First-principles data

[r2SCAN, from the Fermi surface] 1T'-TaTe2 (C2/m): directionally averaged Drude plasma energy = 2.35 eV; vs experimental value: plasma energy = 2.83 eV (in the basal plane, 300 K, ab-plane reflectance)
[r2SCAN meta-GGA] ZnGa₂As₃H₃Se (Cmc2₁, #36): E_form = -0.3 eV atom⁻¹